First-principles data

antifluorite potassium selenide by HSEsol → lattice constant a 7.606 Å; vs observed: a = 7.692 Å (antifluorite)
tetragonal CsAuI<sub>3</sub> perovskite in I4/mmm by HSEsol → theoretical band gap 1.06 eV; vs observed: band gap = 1.31 eV (mixed-valence double perovskite, direct)
calcium hydroxide in P-3m1 by RPBE → bulk modulus 14 GPa; vs observed: bulk modulus = 31.6 GPa (single crystal, Brillouin scattering)
trinickel phosphide in I-4 by DFT (PBE) → bulk modulus 202 GPa; vs observed: bulk modulus = 195 GPa (295 K, synchrotron XRD in a diamond anvil cell with neon)
antifluorite Rb2O in Fm-3m by BEEF-vdW → energy of formation -0.95 eV/atom; vs observed: formation enthalpy = -78.9 kcal/mol (marked doubtful in source)
CaI2 in P-3m1 by B3LYP (remark: it relaxed far from the starting structure) → lattice constant a 4.627 Å, lattice constant c 10.992 Å; vs observed: a = 4.489, c = 6.964 Å (hexagonal)
C in Fd-3m by rVV10 → TO phonon at Γ 1283 cm⁻¹, LO phonon at Γ 1283 cm⁻¹; vs observed: zone-centre TO phonon = 1332 cm⁻¹ (diamond, first-order Raman shift), zone-centre LO phonon = 1331 cm⁻¹ (diamond, Raman)
β1-trinickel silicide by rev-vdW-DF2 → energy of formation -0.45 eV/atom; vs observed: formation enthalpy = -35.5 kcal/mol (298 K)
Cs2AgBiCl6 double perovskite in Fm-3m by revPBE+D3 → bulk modulus 24 GPa
BaV<sub>2</sub>O<sub>5</sub>(SeO<sub>3</sub>) in Pnma by vdW-DF2 → volume 15.2 Å³/atom; vs observed: volume = 14.02 Å³/atom (296 K, diffraction)
K<sub>4</sub>Nb<sub>2</sub>S<sub>11</sub> in Pca2<sub>1</sub>, r2SCAN+rVV10 optimized structure by HSE06 hybrid DFT → theoretical least direct gap 2.28 eV
alpha-GeTe in R3m by vdW-DF3-opt2 → volume 27.4 Å³/atom; vs observed: GeTe (Fm-3m): volume = 26.81 Å³/atom (diffraction)
Sm2Mn3Sb4S12 in C2/m by optB86b-vdW (remark: 4f moments left out) → spin moment of Mn 4.01 μB
chalcopyrite silver aluminum telluride, r2SCAN+rVV10 optimized structure by G0W0@r2SCAN → theoretical band gap 2.31 eV; vs observed: band gap = 2.35 eV (chalcopyrite)
antimony selenoiodide in Pnma by BEEF-vdW → lattice constant a 9.267 Å, lattice constant b 4.229 Å, lattice constant c 11.218 Å; vs observed: a = 8.708, b = 4.131, c = 10.422 Å (on the paper's own axes)
awaruite (FeNi<sub>3</sub>) by rVV10 → energy of formation -0.08 eV/atom